Calculated properties

Compound  Space group  Case  Theory  Remark  Result  measured
C  -  nanosheet  PBEsol  doubtful  E_vac − EF 4.30 eV  -
CoNiTa4  #123  1/1 SL  PBEsol  -  formation energy per atom 0.31 eV/atom  -
In2AlBN4  #156  2/2 SL  PW91  -  formation energy per atom -0.33 eV/atom  -
ScSbSe2Te  -  nanosheet  PBE+D3(BJ)  -  formation energy per atom -0.73 eV/atom  -
CdHgS2  #156  -  PET-OMat-S (machine-learned potential)  -  formation energy per atom -0.38 eV/atom  -
matlockite-type BaFBr  -  -  PET-MAD-S 1.6 (machine-learned potential)  -  mean atomic volume 25.5 Å3/atom  volume 25.20 Å³/atom (diffraction)
ZrNbN2  #12  -  TPSS  doubtful: it includes the strain energy of another functional's geometry  formation energy per atom -1.44 eV/atom  -
AlW2  #69  -  r2SCAN+rVV10  doubtful: it includes the strain energy of another functional's geometry  formation energy per atom 0.02 eV/atom  -